| formula | space group | method | ΔE_f [eV atom⁻¹] | measured |
|---|---|---|---|---|
| cinnabar HgTe | No. 152 | r2SCAN+rVV10 | -0.15 | HgTe (F-43m): formation enthalpy = -33.9 kJ/mol, or -0.176 eV/atom (298 K) |
| rhombohedral NbZn intermetallic | No. 166 | r2SCAN+rVV10 | -0.20 | - |
| monoclinic praseodymium copper selenide (PrCuSe2) | No. 14 | r2SCANh | -1.53 | - |
| cubic MoFe2Co2Be18 intermetallic | No. 227 | DFT-r2SCAN | -0.13 | - |
| orthorhombic calcium manganese technetium oxide (CaMnTc2O6) | No. 26 | r2SCAN+U | -2.18 | - |
| Cs2BiOF3 | Pmc21 | DFT-r2SCAN | -2.39 | - |
| orthorhombic ThTi2Si2C | No. 59 | DFT-r2SCAN | -0.38 | - |
| trigonal TeSe2 | No. 164 | r2SCAN+rVV10 | 0.00 | - |
| TaSCl3 | C2/m | r2SCAN+rVV10 | -1.44 | - |
| rhombohedral barium lead titanium oxide (BaPbTi2O6) | No. 160 | DFT-r2SCAN | -2.97 | - |
| monoclinic rubidium titanium tantalum telluride (Rb2TiTaTe6) | No. 13 | r2SCAN+rVV10 | -0.79 | - |
| monoclinic barium cobalt ruthenium oxide (Ba2CoRuO6) | No. 12 | DFT-r2SCAN | -2.10 | - |
| cubic rubidium chromium bromide (RbCrBr3) | No. 221 | r2SCAN+rVV10 | -1.42 | - |
| monoclinic potassium gold hydride (KAu2H7) | No. 5 | DFT-r2SCAN | 0.06 | - |
| TbTe | Pm-3m | DFT-PBE | -1.20 | TbTe (Fm-3m): formation enthalpy = -340 kJ/mol (powder, 298 K, EMF of concentration cells) |
| orthorhombic magnesium aluminum fluoride (MgAlF5) | No. 71 | DFT-HSE06 | -3.67 | - |
| orthorhombic gadolinium molybdenum oxide (Gd2MoO6) | No. 68 | r2SCAN+rVV10 | -3.19 | - |
| orthorhombic cesium gold arsenide (Cs3Au3As2) | No. 63 | DFT-r2SCAN | -0.60 | - |
| orthorhombic RbCrH2S | No. 63 | DFT-r2SCAN | -0.62 | - |
| orthorhombic nickel beryllium boride (NiBeB) | No. 62 | DFT-r2SCAN | -0.15 | - |
| CuZn2InSe4 | I-42m | r2SCAN+rVV10 | -0.68 | - |
| tetragonal Ti4Nb13 intermetallic | No. 87 | DFT-PBEsol | 0.02 | - |
| monoclinic aluminum vanadium oxide (AlVO4) | No. 14 | DFT-r2SCAN | -2.82 | - |
| cubic manganese technetium oxide (MnTc2O4) | No. 227 | r2SCAN+U | -1.53 | - |